Calculated properties

Y2Zr2O5Se2 (I4/mmm, no. 139), 4 GPa / DFT-PBEsol / ε(0): 16.1
Al4P2AsSb (Pmm2, no. 25), 3 GPa / DFT-PBE (remark: doubtful) / ε(0): 11.4
low quartz (SiO2), ε_biax = +2.4% in the (0001) plane, all other strains zero / DFT-PBEsol / ε(0): 4.5; vs lab value: unstrained SiO2 (quartz, P3121): static permittivity = 4.2
fluorite ThO2, (001) in-plane biaxial strain of -1% / DFT (r2SCAN) / ε(0): 19.6; vs lab value: unstrained ThO2 (Fm-3m): static permittivity = 18.9 (low-frequency dielectric measurement)
GeSiC2 (P-4m2, no. 115), ε_biax = -2.25% in the (001) plane, all other strains zero / DFT-PBE / ε(0): 10.5
InGa2P3 (I-4m2, no. 119), -1.2% axial strain in the [100] direction / DFT-PBEsol (remark: doubtful) / ε(0): 13.3
MgZnO2 (P3m1, no. 156), (0001) in-plane biaxial strain of +1% / DFT-PBEsol / ε(0): 7.8
1T-HfSe2 / PBE+D3(BJ) / ε(0): 43.0; vs lab value: static permittivity = 38.2 (CdI2 type, in the basal plane, 298 K, from oscillator fit to reflectance, infrared reflectance)
Zr3TiO8 (I-42m, no. 121) / DFT-PBE / ε(0): 42.3
cubic AlN (F-43m, no. 216) / DFT (LDA) / ε(0): 8.3; vs lab value: AlN (F-43m): static permittivity = 8.07 (film, from the ellipsometric dielectric function)
Cu3TeS3Cl (R3m, no. 160), (10-10) in-plane biaxial strain of -0.8% / DFT-PBE (remark: doubtful) / ε(0): 13.3
CaCdBr4 (P2/m, no. 10), -3% axial strain in the [001] direction / PBE+D3(BJ) / ε(0): 7.0